At the r2SCAN+rVV10 level, CsCuWS4 in I-4 shows an E_form of -0.91 eV per atom. In experiments on CrB2 (P6/mmm), the formation enthalpy is -119 kJ/mol (at 298 K, by solute-solvent drop calorimetry). According to r²SCAN, AlB2-type CrB2 in P6/mmm has an E_form of -0.35 eV per atom. At the r2SCAN+rVV10 level, SnTa2WS6 in P6322 shows an E_form of -1.03 eV per atom. In experiments on BaI2 (Pnma), the formation enthalpy is -610 kJ/mol (293 K). According to r2SCAN+rVV10, orthorhombic barium diiodide in Pnma has an E_form of -2.10 eV per atom. According to r²SCAN, ScCoSi2 in P63/mmc has an E_form of -0.73 eV per atom. At the HSEsol level, Tl2HgSiSe4 in I-42m shows an E_form of -0.46 eV per atom. As measured, CsF (Fm-3m) has a formation enthalpy of -553.4 kJ/mol (298.15 K, evaluated thermochemical data). According to PBE, CsF in F-43m has an E_form of -2.59 eV per atom. In experiments on CaO2 (I4/mmm), the formation enthalpy is -659.4 kJ/mol (298 K). At the r²SCAN level, CaO2 in Cmce (no spin) shows an E_form of -2.13 eV per atom. At the PBE level, Eu9O6N2Cl2 in R-3m shows an E_form of -2.35 eV per atom. According to r²SCAN, Co4AlP3 in Pmc21 has an E_form of -0.52 eV per atom. At the PBE level, NaLiNb2O6 in P2/m shows an E_form of -2.44 eV per atom. According to r²SCAN, Ni4Al3Sn in P4/mmm has an E_form of -0.47 eV per atom. According to r²SCAN, Mg2ReO4 in Imm2 has an E_form of -2.37 eV per atom. At the r²SCAN level, SrCaRh4As4 in P4/mmm (no spin) shows an E_form of -0.86 eV per atom. According to r2SCAN+rVV10, LaPdAs in P63/mmc has an E_form of -1.40 eV per atom. According to HSE06, LaTiTaO6 in P-31c has an E_form of -3.32 eV per atom. At the r²SCAN level, Bi(BF4)F2 in P4/nmm shows an E_form of -2.80 eV per atom. According to r²SCAN, W2Co5Al3 in R-3m has an E_form of -0.28 eV per atom. According to r²SCAN, NiPdHg4 in P4/mmm has an E_form of -0.05 eV per atom. At the r²SCAN level, Rb2HfO3 in Cmcm shows an E_form of -2.70 eV per atom. In the lab, Sr3(AsO4)2 (R-3m) shows a formation enthalpy of -3317.1 kJ/mol (298 K). According to PBE, Sr3(AsO4)2 in R-3m has an E_form of -2.27 eV per atom. At the r²SCAN level, CoNbO4 in C2/m shows an E_form of -2.20 eV per atom. At the r²SCAN level, CaC2O5 in Cc shows an E_form of -1.96 eV per atom. At the r²SCAN level, Na2CuFe2O6 in C2 shows an E_form of -1.43 eV per atom. At the r2SCAN+U level, cubic spinel zinc indate shows an E_form of -1.84 eV per atom. At the r²SCAN level, KCoCrF6 in I-4m2 shows an E_form of -2.82 eV per atom. According to r²SCAN, Li2MgGe in Pmmn has an E_form of -0.35 eV per atom. According to r2SCAN+D4, antimony(V) chloride in P63/mmc has an E_form of -0.86 eV per atom. At the r2SCAN+U level, AgMnF4 in P-1 shows an E_form of -2.25 eV per atom. According to r2SCAN+rVV10, CoCO2Br2 in I-42d has an E_form of -0.91 eV per atom. At the r²SCAN level, LiTaOsSn in F-43m shows an E_form of -0.34 eV per atom. At the r²SCAN level, La3Ce4Th4 in I4/mmm shows an E_form of 0.03 eV per atom.